According to MACE-MPA-0 (machine-learned potential), Zn₃NaTlO₄ [Cm] (remark: without LO-TO splitting) has a highest zone-center phonon frequency of 516 cm⁻¹.
At the DFT (PBEsol) level, NbRbP₂O₈ [C2/m] (remark: without LO-TO splitting) shows a highest zone-center phonon frequency of 1239 cm⁻¹.
At the HSE12s level, ZnPd₄Sr₂Si₃ [P-4m2] (remark: without LO-TO splitting) shows a highest zone-center phonon frequency of 290 cm⁻¹.
According to DFT (PBEsol), Ni₃Mo [P6₃/mmc] (remark: without LO-TO splitting) has a highest zone-center phonon frequency of 275 cm⁻¹.
At the SevenNet-0 (machine-learned potential) level, Cu₂PtCo₂ [R-3m] (remark: without LO-TO splitting) shows a highest zone-center phonon frequency of 244 cm⁻¹.
At the PET-OMat-S (machine-learned potential) level, Sn₄AuPt₃Ba₂ [P-4m2] (remark: without LO-TO splitting) shows a highest zone-center phonon frequency of 156 cm⁻¹.
At the HSE06+D3(BJ) level, C10H10Fe [P21/c] (remark: without LO-TO splitting) shows a highest zone-center phonon frequency of 3278 cm⁻¹. In the lab, it shows a highest zone-centre phonon of 3105 cm⁻¹ (powder, 295 K, FTIR in KBr pellet).
According to MACE-MPA-0 (machine-learned potential), VZrHf₂N₄ [Pmmm] (remark: without LO-TO splitting) has a highest zone-center phonon frequency of 504 cm⁻¹.
According to SevenNet-l3i5 (machine-learned potential), Ba2CoZnN [P4/mmm] (remark: without LO-TO splitting) has a highest zone-center phonon frequency of 533 cm⁻¹.
According to DFT-LDA, AsSO [I4/mmm] (remark: without LO-TO splitting) has a highest zone-center phonon frequency of 515 cm⁻¹.
At the DFT (PBEsol) level, Au₂Rh₅Mn [I4/mmm] (remark: not the ground state; without LO-TO splitting) shows a highest zone-center phonon frequency of 257 cm⁻¹.
At the rVV10 level, C8H8OSe2 [P-1] (remark: without LO-TO splitting) shows a highest zone-center phonon frequency of 3052 cm⁻¹.